When the Ge_In defect in LiIn3 [Pm-3m] (1 in 24) is calculated with AM05, the density of states within about 0.4 eV of the Fermi energy is 0.373 states/eV per atom.
We ran PBEsol on the P_Te defect (next to 1 Hf and 2 Pt) in a sheet of HfPtSe3Te (16.7% P) and found that its density of states within about 0.4 eV of the Fermi energy is 0.171 states/eV per atom.
When TiHf2NbO8 [C2/m] is calculated with AM05 (remark: doubtful), the density of states within about 0.4 eV of the Fermi energy is 0.348 states/eV per atom and the spin polarization P close to the Fermi level is 13.83 %.
We ran revTPSS on Co [Fm-3m] and found that its density of states within about 0.4 eV of the Fermi energy is 1.022 states/eV per atom, its spin polarization P close to the Fermi level is -70.92 % and its maximum local spin moment is 1.668 Bohr magnetons. In the lab, Co (cubic close-packed (fcc), nanocrystalline, Fm-3m) shows an ordered moment of 1.8 μB (film, 21.6 nm, for Co, 300 K, SQUID magnetometry).
When As substituting for Si in Ta4C3Si [P63/mmc] (25% As) is calculated with r2SCAN, the density of states within about 0.4 eV of the Fermi energy is 0.336 states/eV per atom.
When Ga4P3N [P-43m] is calculated with PBE, the density of states within about 0.4 eV of the Fermi energy is 0.041 states/eV per atom and the energy of mixing ΔE_mix (reference states: GaN and GaP, both in space group F-43m) is 150.0 meV/atom.
When P substituting for C (next to 6 Ta) in Zr3Ta4C7 [C2/m] (4.76% P) is calculated with rev-vdW-DF2, the density of states within about 0.4 eV of the Fermi energy is 0.291 states/eV per atom.
We ran PBEsol on Pt3NiSi4 [Cmc2_1] and found that its density of states within about 0.4 eV of the Fermi energy is 0.259 states/eV per atom.
We ran PBE on the P_C defect in MgCNi3 [Pm-3m] (1 in 8) and found that its density of states within about 0.4 eV of the Fermi energy is 0.585 states/eV per atom.
We ran PBE on the neutral V_Al defect (6-fold site) in Pt2Al3 [P-3m1] (30-atom cell) (remark: doubtful) and found that its density of states within about 0.4 eV of the Fermi energy is 0.226 states/eV per atom.
We ran rSCAN on GeFe2O4 [Fd-3m] and found that its density of states within about 0.4 eV of the Fermi energy is 0.397 states/eV per atom, its spin polarization P close to the Fermi level is -98.65 % and its maximum local spin moment is 3.631 Bohr magnetons. In experiments on GeFe2O4 (Fd-3m), the ordered moment is 4.05 μB (for Fe, 1.8 K, neutron powder diffraction).
We ran PBEsol on a neutral Mo-on-W antisite in W2MoC3 [P-6m2] (24-atom cell) and found that its density of states within about 0.4 eV of the Fermi energy is 0.190 states/eV per atom.
We ran PBEsol on the F_O defect (next to 1 Ti and 1 W) in TiWO5 [Pmn2_1] (5% F) and found that its density of states within about 0.4 eV of the Fermi energy is 0.134 states/eV per atom.
We ran PBE on ScRu3C [Pm-3m] (remark: doubtful) and found that its density of states within about 0.4 eV of the Fermi energy is 0.693 states/eV per atom.
We ran PBE on the Pb_Al defect in α-Al (3.7% Pb) and found that its density of states within about 0.4 eV of the Fermi energy is 0.452 states/eV per atom.
When As substituting for C (site 3 of 5) in MoSi4C5 [P3m1] (1 in 20) is calculated with MS2, the density of states within about 0.4 eV of the Fermi energy is 0.169 states/eV per atom.